HfCrTiN3 (Imm2) was studied in SevenNet-0 (machine-learned potential), where its ΔE_f equals -1.3 eV per atom.

Sr2NbTiO6 (P4/mmm) was studied in RPBE, where its ΔE_f equals -3.0 eV per atom.

Within GGA-PBEsol, YSc2AlN4 (R3m) (remark: doubtful: it includes the strain energy of another functional's geometry) is found to have a ΔE_f of -1.8 eV per atom.

CuGaSeTe (P3m1) was studied in PET-MAD-S 1.6 (machine-learned potential), where its ΔE_f equals -0.4 eV per atom.

Within GGA-PBE, TiSiO4 (P-421m) is found to have a ΔE_f of -2.8 eV per atom.

La7Ni3 (P6_3mc) was studied in PET-OMat-S (machine-learned potential), where its ΔE_f equals -0.2 eV per atom.

MoVS4 (P-3m1) was studied in r²SCAN+rVV10 (remark: doubtful: it includes the strain energy of another functional's geometry), where its ΔE_f equals -1.1 eV per atom.

Within r2SCAN meta-GGA, AuInSe2 (P3m1) (remark: doubtful: it includes the strain energy of another functional's geometry) is found to have a ΔE_f of -0.3 eV per atom.

PbBiInTe4 (I-4m2) was studied in r2SCAN meta-GGA, where its ΔE_f equals -0.2 eV per atom.

Within MACE-MPA-0 (machine-learned potential), TaSiC2 (P6_3mc) is found to have a ΔE_f of 0.0 eV per atom.

Within BLYP, MgSn5O6 (P3m1) (remark: doubtful: it includes the strain energy of another functional's geometry) is found to have a ΔE_f of -1.2 eV per atom.

PbPSe3 (P2_1/c) was studied in PET-OMAD-S (machine-learned potential), where its ΔE_f equals -0.3 eV per atom.

ordered Hf0.6Zr0.4S2 (P-3m1) was studied in MACE-MPA-0+D3(BJ) (machine-learned potential), where its ΔE_f equals -1.7 eV per atom.

Within r2SCAN meta-GGA, Mo3VS8 (Pmm2) (remark: doubtful: it includes the strain energy of another functional's geometry) is found to have a ΔE_f of -1.0 eV per atom.

MoNiSi2 (P21) was studied in GGA-PBEsol, where its ΔE_f equals -0.5 eV per atom.

FeZn3Si2O8 (P2_1/c) was studied in PBE+U, where its ΔE_f equals -2.3 eV per atom.

Within PBE+D3(BJ), ordered Hf0.5Zr0.5Se2 (C2/m) is found to have a ΔE_f of -1.3 eV per atom.

FeTaO4 (iron orthotantalate) (C2/m) was studied in DFT-LDA (remark: doubtful: it includes the strain energy of another functional's geometry), where its ΔE_f equals -2.4 eV per atom.

Within DFT-LDA, Ti3Ta3C4Si2 (P3m1) (remark: doubtful: it includes the strain energy of another functional's geometry) is found to have a ΔE_f of -0.8 eV per atom.

Within SevenNet-l3i5 (machine-learned potential), Ta2PtCu (P4/mmm) is found to have a ΔE_f of -0.2 eV per atom.

Within MS2, ZrNb2H4 (I4_1/a) (remark: doubtful: it includes the strain energy of another functional's geometry) is found to have a ΔE_f of -0.4 eV per atom.

In experiments on FePt (P4/mmm), the formation enthalpy is -46 kJ/mol, or -0.2384 eV/atom (high-temperature direct synthesis calorimetry). FePt (iron platinum) (Pm-3m) was studied in GGA-PBEsol (remark: not the ground state), where its ΔE_f equals 0.0 eV per atom.

As measured, CoSi2 (Fm-3m) has a formation enthalpy of -24.6 kcal/mol (298 K). CoSi2 (cobalt disilicide) (I4/mmm) was studied in r2SCAN meta-GGA (remark: doubtful: it includes the strain energy of another functional's geometry), where its ΔE_f equals 0.0 eV per atom.

Within MACE-MPA-0 (machine-learned potential), P5Br2 (R-3m) (remark: doubtful: it includes the strain energy of another functional's geometry) is found to have a ΔE_f of 0.2 eV per atom.